Simulation summary

wurtzite CdTe [P63mc], +3% biaxial strain in the (0001) plane
functional: PET-OMat-S (machine-learned potential)
lowest optical-branch frequency at the BZ center (negative for an imaginary mode): 28.89 cm^-1

monoclinic PtNi$_{5}$Ge$_{2}$Si$_{4}$ [Pm, No. 6], biaxially strained by -1.5% in the (010) plane
functional: PBEsol
remark: doubtful
E(ε) − E(0): 3.888 meV/atom

wurtzite ZnO [P63mc]
functional: RPBE
volume per atom: 12.9 Å³ per atom
observed: volume 11.90 Å³/atom (293 K, diffraction)

cubic perovskite BaTiO$_{3}$
functional: PBEsol
ΔE relative to P63/mmc: -9.80 meV/atom

CuInCl4 [P2/m], at 4 GPa
functional: PBE+D3(BJ)
volume per atom: 20.1 Å³ per atom

monoclinic GeC [Cm, No. 8], fixed SiC cell
functional: PW91
remark: doubtful
electronic DOS in a window of about ±0.2 eV centered on the Fermi energy: 0.167 states/eV per atom

rhombohedral ZrHfCN [R3m, No. 160]
functional: PBE
formation energy: -1.42 eV/atom

monoclinic ZrCl$_{4}$ [C2/c, No. 15]
functional: PBE+D3(BJ)
remark: doubtful
volume per atom: 27.6 Å³ per atom
observed: ZrCl4 (P2/c): volume 27.82 Å³/atom (diffraction)

B2 AlNi [Pm$\bar{3}$m, No. 221]
functional: EAM (force field)
remark: without LO-TO splitting
highest-frequency Γ mode without LO–TO splitting: 323 cm^-1

trigonal WCrS$_{2}$Se$_{2}$ [P3m1, No. 156], biaxially strained by -1% in the (0001) plane
functional: PBE+D3(BJ)
calculated direct band gap: 0.607 eV

Mg2AsH [P4/mmm]
functional: r²SCAN
lowest optical-branch frequency at the BZ center (negative for an imaginary mode): 104.3 cm^-1

hexagonal BaZrS$_{3}$ [P6$_{3}$/mmc, No. 194]
functional: LDA
formation energy: -1.94 eV/atom

MgI2 [R-3m]
functional: vdW-DF
volume per atom: 36.8 Å³ per atom
observed: MgI2 (P-3m1): volume 34.18 Å³/atom (150 K, diffraction)

tetragonal KClF$_{4}$ [I4/mcm, No. 140]
functional: PET-MAD-S 1.6 (machine-learned potential)
remark: without LO-TO splitting
highest-frequency Γ mode without LO–TO splitting: 499 cm^-1

orthorhombic ScTaO$_{4}$ [Cmc2$_{1}$, No. 36]
functional: PBEsol
remark: doubtful
electron effective mass: 2.02 m_0

tetragonal TiAgAl$_{2}$ [P4/mmm, No. 123]
functional: LDA
electronic DOS in a window of about ±0.2 eV centered on the Fermi energy: 0.477 states/eV per atom
average electron speed at the Fermi level: 4.612 10⁵ m/s